DFT results

GGA-PBEsol gives TiSiC2 [No. 115] (ε_[001] = +1%, uniaxial) a volume of 11.6 Å³/atom. SOGGA11 predicts that KCu2VO4 [No. 121] (remark: without LO-TO splitting) has a top optical phonon of 671 cm-1. MS-PBEl gives Zr4PtCu [No. 97] an energy of formation of -0.50 eV/atom. GGA-PBEsol gives SrNi2Si [No. 59] an elastic Debye temperature of 311.5 K. optB88-vdW predicts that NbAu5 [No. 65] (ε_[001] = -2.4%, uniaxial) has a density of states within about 0.2 eV of the Fermi level of 0.862 states/eV per atom, an energy relative to the unstrained cell of 1.050 meV/atom and a uniaxial stress, positive in tension of -0.890 GPa. rVV10 predicts that Hf3Se4Te2 [No. 164] has an energy of formation of -1.10 eV/atom. HSE predicts that rock-salt AgCl has a calculated band gap of 2.41 eV. Experimentally, it has a band gap of 3.2 eV (indirect). PBEsol+SOC predicts that Ir2CoGa [No. 123] (remark: not the ground state) has a density of states within about 0.2 eV of the Fermi level of 1.294 states/eV per atom, a largest spin moment on one atom of 1.096 μB and a largest orbital moment on one atom, in size of 0.060 μB. PBEsol+U predicts that Cs2TlVSe4 [No. 121] (P = 1 GPa) has a calculated smallest direct gap of 1.849 eV. DFT-LDA gives beta-V2O5 [No. 11] a volume of 10.8 Å³/atom. As measured, V2O5 (Pmmn) has a volume of 12.65 Å³/atom (diffraction). r²SCAN predicts that BaCdGe [No. 194] has a density of 5.830 g/cm³, a mean distance to the nearest neighbour of 3.017 Å, a lattice constant a of 4.700 Å, a lattice constant c of 9.601 Å and a mean distance from the Cd site to its 3 nearest neighbours of 2.713 Å. When BaCdGe (P63/mmc) is measured, a = 4.701, c = 9.402 Å (diffraction). r²SCAN gives Ti2SiGe [No. 65] an energy of formation of -0.50 eV/atom.